Calculated properties

Q: What does PET-OMAD-S (machine-learned potential) give for niobium nitride (P63mc)?
A: The V/N is 13 Å^3/atom.
Experimentally, NbN (Fm-3m) has a volume of 10.50 Å³/atom (diffraction).

Q: What does MACE-MPA-0 (machine-learned potential) give for cuprous oxide (Pn-3m) (uniaxially strained by +1.5% along [110]) (remark: without LO-TO splitting)?
A: The highest phonon wavenumber at q = 0 (without LO–TO splitting) is 597 cm⁻¹.
When unstrained Cu2O (cuprite, Pn-3m) is measured, the highest zone-centre phonon is 605 cm⁻¹ (single crystal, infrared reflectance with Kramers-Kronig transformation).

Q: What does GGA-PBE give for KLaZr2O6 (Pmma) (+1.5% biaxial strain parallel to (001))?
A: The calculated smallest valence-to-conduction band gap at the same k-point is 3.379 eV.

Task: estimate the GGA-PBEsol result for SnSSe (R3m) (+1.6% strain along [1-100], no Poisson relaxation).
Answer: calculated Eg 0.5 eV
Experiment gives SnSSe (alloy, P-3m1) a band gap of 1.59 eV (nanostructure, diffuse reflectance).